compound  symmetry  system  functional  remark  result  observed
Hf2Ir  P4/mmm  -  MACE-MPA-0 (machine-learned potential)  -  elastic stiffness constant C44 57.98 GPa; VRH Poisson's ratio 0.380; v_L (polycrystal) 3.642 km s⁻¹; aggregate shear-wave velocity V_S 1.603 km s⁻¹; Debye characteristic temperature from elastic data 201.9 K  -
LaTaO4  Cmc21  -  PBEsol  -  polycrystalline shear modulus in the Voigt-Reuss-Hill approximation 70.36 GPa; Young's modulus E in the Hill approximation 179.4 GPa; VRH Poisson's ratio 0.275; v_L (polycrystal) 5.369 km s⁻¹; aggregate shear-wave velocity V_S 2.991 km s⁻¹  -
TaAu  P4/nmm  [100] axis strained uniaxially by +2.4%  r2SCAN  -  D(E) averaged from about 0.2 eV below to about 0.2 eV above E_F 0.690 states/eV per atom; avg. Fermi velocity v_F 5.509 10⁵ m/s; E(ε) − E(0) 6.085 meV/atom; uniaxial tensile stress (negative in compression) 3.555 GPa  -
TaNS  C2/m  -  BLYP  doubtful: it includes the strain energy of another functional's geometry  E_f -0.89 eV per atom  -
NaSbTe2  P4mm  -  BEEF-vdW  without LO-TO splitting  highest optical phonon frequency at Γ 181 cm^-1  -
Ti3Pt2NiGa3  P-62m  -  rev-vdW-DF2  doubtful: it includes the strain energy of another functional's geometry  E_f -0.75 eV per atom  -
In2Al5P3Bi4  R3m  -  PBEsol  -  cell volume per atom 28.1 Å^3/atom  -
SrIrZn  Imma  -  PET-OMat-S (machine-learned potential)  -  lowest zone-center optical phonon frequency (negative if imaginary) -39.66 cm^-1  -
ordered Ga0.625In0.375Sb  P3m1  -  r2SCAN  -  crystal density 5.540 g/cm3; mean NN distance 2.701 Å; lattice parameter along the a axis 4.434 Å; c-axis length 29.35 Å; mean distance between the antimony site and the 4 closest atoms 2.729 Å  -
Ga3BP4  P-4m2  -  PBEsol  -  electron band mass 0.32 m0  -
CaAg3Si  I4mm  -  PBEsol  -  cell volume per atom 19.9 Å^3/atom  -
NiSnO3  R-3  -1.5% uniaxial strain along [11-20]  r2SCAN  -  cell volume per atom 11.0 Å^3/atom  -
wurtzite Si0.5Ge0.5  P63mc  -  RPA@r2SCAN  -  E_f 0.02 eV per atom  -
chalcopyrite CdSnP2  -  under +1.5% shear between [110] and [001]  MACE-MPA-0 (machine-learned potential)  without LO-TO splitting  highest optical phonon frequency at Γ 314 cm^-1  -
CsNa2BiBr6  R3  -  r2SCAN+D3(BJ)-ATM  -  cell volume per atom 34.6 Å^3/atom  -
Ba2NbO4  I4/mmm  -  r2SCAN+rVV10  -  E_f -3.09 eV per atom  -
LaTe2  C2/m  [100] axis strained uniaxially by +1.5%  r2SCAN  without LO-TO splitting  highest optical phonon frequency at Γ 153 cm^-1  -
NiFeS2  P-4m2  -  r2SCAN+rVV10  doubtful  B_0 31 GPa  -
C2HgN2S2  P21/c  constrained to the C2HgN2Se2 lattice  PET-MAD-S 1.6+D3(BJ) (machine-learned potential)  without LO-TO splitting  highest optical phonon frequency at Γ 2105 cm^-1  unstrained C2HgN2S2 (C2/m): highest zone-centre phonon 2112 cm⁻¹ (Raman spectroscopy)
V3MoN4  P-6m2  -  PET-OMAD-S (machine-learned potential)  -  polycrystalline shear modulus in the Voigt-Reuss-Hill approximation 236.1 GPa; Young's modulus E in the Hill approximation 570.1 GPa; elastic stiffness constant C11 595.7 GPa; elastic stiffness constant C12 151.5 GPa; elastic stiffness constant C13 162.7 GPa; elastic stiffness constant C33 803.0 GPa  -
In2ZrH6  P-3m1  -  rVV10  doubtful: it relaxed to a cell whose proportions differ from the given one's by over 8%  calculated electronic band gap 0.00 eV  -
Hf2W3  R-3m  on the lattice of Ti2W3  r2SCAN+SOC  -  D(E) averaged from about 0.2 eV below to about 0.2 eV above E_F 0.787 states/eV per atom  -
ordered Cs1.5Rb0.5Te  P-4m2  -  PET-OMat-S (machine-learned potential)  -  cell volume per atom 59.1 Å^3/atom  -
NaSe2F2  C2/m  -  HSE06  -  B_0 17 GPa  -
CdInGaSe2Te2  C2  -  r2SCAN  -  cell volume per atom 31.5 Å^3/atom  -
Ba4Y3LuO10  Cm  (010) in-plane biaxial strain of -1%  DSH+SOC  -  calculated electronic band gap 5.52 eV  -
ordered In0.5Ga0.5P0.5As0.5  P3m1  (10-10) in-plane biaxial strain of +0.8%  HSE06  -  calculated E_g^dir 0.702 eV; E(ε) − E(0) 1.404 meV/atom; half-trace of the in-plane stress tensor (compression negative) 1.146 GPa  -
FeZnSn2O6  R3  -  SevenNet-l3i5 (machine-learned potential)  -  cell volume per atom 12.0 Å^3/atom  -
Ti2Al  P63/mmc  -  LDA  -  D(E) averaged from about 0.2 eV below to about 0.2 eV above E_F 1.110 states/eV per atom  -
Zn4SbPN6  Cm  -  MACE-MPA-0 (machine-learned potential)  -  polycrystalline shear modulus in the Voigt-Reuss-Hill approximation 66.49 GPa; Young's modulus E in the Hill approximation 172.3 GPa; VRH Poisson's ratio 0.295; v_L (polycrystal) 6.352 km s⁻¹; aggregate shear-wave velocity V_S 3.422 km s⁻¹; Debye characteristic temperature from elastic data 494.8 K  -
SrRhGe3  I4mm  -  PBEsol  -  E_f -0.63 eV per atom  -
ScTa5  P-62m  -  PET-OMAD-S (machine-learned potential)  -  lowest zone-center optical phonon frequency (negative if imaginary) 63.77 cm^-1  -